Calculated properties

1. InNb$_2$C MAX phase: MS-PBEl density of states within about 0.2 eV of the Fermi level 0.428 states/eV per atom
2. orthorhombic tungsten zirconium oxide (WZrO$_4$) [Imm2, orthorhombic]: SOGGA volume 19.9 Å³/atom
3. cubic CuSnBi intermetallic [F$\bar{4}$3m, cubic], at 1.5 GPa: GAM (remark: without LO-TO splitting) highest zone-center phonon frequency 123 cm-1
4. tetragonal Pt$_2$BaBAs [I4mm, tetragonal]: r2SCAN+D3(BJ) formation energy -0.57 eV/atom
5. zircon-type ScVO4 [I41/amd]: G0W0+BSE binding energy of the lowest direct exciton 0.768 eV, refractive index at 589 nm with excitons 2.195
6. trigonal Y$_2$LaNC$_2$ [P$\bar{3}$m1, trigonal], +1% biaxial strain in the (0001) plane: DFT (LDA) density of states within about 0.2 eV of the Fermi level 1.146 states/eV per atom, energy relative to the unstrained cell 2.272 meV/atom, mean in-plane stress, positive in tension 2.344 GPa
7. tetragonal TaRuCoAl intermetallic [P4mm, tetragonal]: DFT-PBEsol lowest optical phonon at the zone centre (negative if imaginary) 142.9 cm⁻¹
8. tetragonal barium magnesium bismuth fluoride (BaMgBiF) [P4/nmm, tetragonal], +1% biaxial strain in the (001) plane: DFT-r2SCAN calculated smallest direct gap 1.375 eV; vs expt.: unstrained BaMgBiF (LaOAgS-type (1111) tetragonal, P4/nmm): band gap = 0.9 eV (powder, diffuse reflectance)